Computed values

When a 2D sheet of CrBr3 in R-3, rhombohedral (2 ML) is calculated with PBE, the largest spin moment on one atom is 2.761 μB. When the (010) facet of PbCdO2 in P2_1/m, monoclinic (8.0-Å-thick slab) is calculated with HSE06@PBE, the calculated smallest direct gap is 3.283 eV. We ran PBEsol on P at the O position (2-fold site) in WZnO4 in P2/c, monoclinic (1 in every 16 substituted) and found that its net spin moment of the cell is 1 μB and its largest spin moment on one atom is 0.268 μB. When Cd3TeSSe in Cm, monoclinic is calculated with PBE, the volume is 30.4 Å³ per atom. When IrCo2Pt in I-4m2 is calculated with SevenNet-l3i5 (machine-learned potential), the elastic constant C44 is 142.8 GPa and the Poisson's ratio (Hill average) is 0.364. We ran PBEsol on NiHf6Sb2 in P-62m, hexagonal and found that its density of states within about 0.4 eV of the Fermi level is 0.620 states/eV per atom. When Al2CTe in R3m, rhombohedral is calculated with PBEsol, the lattice constant a is 3.625 Å, the lattice constant c is 19.98 Å, the density is 4.239 g/cm³, the mean distance to the nearest neighbour is 2.144 Å and the shortest distance between two atoms is 1.937 Å. We ran HSE06@PBE on the (100) facet of TaYO4 in P2_1, monoclinic (5.1-Å-thick slab) and found that its calculated smallest direct gap is 4.836 eV. Experimentally, bulk TaYO4 (C2/c) has an optical gap of 5.0 eV (single crystal, absorption edge from Tauc plots of polarized transmittance). When a neutral Pt vacancy in Pt2Al3 in P-3m1 (30-atom cell, Al-rich) is calculated with PET-OMAD-S (machine-learned potential), the formation energy is 0.76 eV. We ran PBEsol on TaNbO5 in C2/m and found that its energy of mixing from Ta2O5 and Nb2O5 in the Cmmm structure is -0.107 meV/atom. We ran LDA on the (001) facet of pyrite PdSe2 (15.8-Å-thick slab) and found that its work function is 5.11 eV. In experiments on PdSe2 (puckered pentagonal layered, Pbca), the work function is 4.88 eV (film, 20 layers, Kelvin probe force microscopy). When La2AlGaO6 in C2/m is calculated with PBE, the mean electron effective mass is 0.66 electron masses.